crystal  space group  method  computed bandgap energy [eV]  experiment
Tl2CuRhCl6  I4/m, no. 87  DFT (r2SCAN)  0.53  -
Na2ZrCl6  R-3  hybrid DFT (HSE06)  4.90  -
Sr3Ca3(BO3)4  R32  DFT (r2SCAN)  5.08  -
ordered Cd0.6Zn0.4S  C2, no. 5  hybrid DFT (HSE06)  2.52  -
C14 ZrAl2  -  DFT (r2SCAN)  0.00  band gap 0 eV (a metal, no gap)
scheelite-type BiAsO4  -  hybrid DFT (HSE06)  4.41  -
high-temperature LaBO3  -  hybrid DFT (HSE06)  6.26  -
Cu4TiS4  I-42m, no. 121  HSE06+D3  2.40  -
Na3ScBr6  P2_1/c, no. 14  hybrid DFT (HSE06)  4.65  -
Ag3SBr  R3, no. 146  hybrid DFT (HSE06)  1.59  Ag3SBr (cubic anti-perovskite, Pm-3m): band gap 0.97 eV (film, photothermal deflection spectroscopy)
clinopyroxene CaZnGe2O6  C2/c, no. 15  DD-RSH-CAM with spin-orbit coupling  6.34  -
TlBiF8  P-1, no. 2  hybrid DFT (HSE06)  3.70  -
NaPbI3  P3m1, no. 156  r2SCAN+rVV10  1.70  -
V2Mo2O11  P-1, no. 2  hybrid DFT (HSE06)  2.65  -
LiCu3TiSe4  P-43m, no. 215  DD-r2SCANH with spin-orbit coupling  2.35  band gap 1.86 eV (powder, diffuse reflectance)
CdBeSiSe4  I-4  GW (G₀W₀@r2SCAN)  3.90  -
PbSeO3  P21/m  DFT (r2SCAN)  3.45  band gap 3.17 eV
Sb2Se3  P21/c  r2SCAN+rVV10  1.12  Sb2Se3 (orthorhombic, Pnma): band gap 1.2 eV (0 K, approximate)
Cs2Cu4O3  C2/m, no. 12  hybrid DFT (HSE06)  2.19  -
Cs2CuNbTe4  C2, no. 5  hybrid DFT (HSE06)  1.56  -
TlPbPO4  Pnma, no. 62  vdW-DF3-opt2  3.51  -
GdSeI  Pmmn, no. 59  r2SCAN+rVV10  2.44  -
LaAgO2  R-3m, no. 166  DFT (r2SCAN)  3.31  -
Ba3MgS3Cl2  P6_3/mcm, no. 193  r2SCAN+rVV10  3.66  -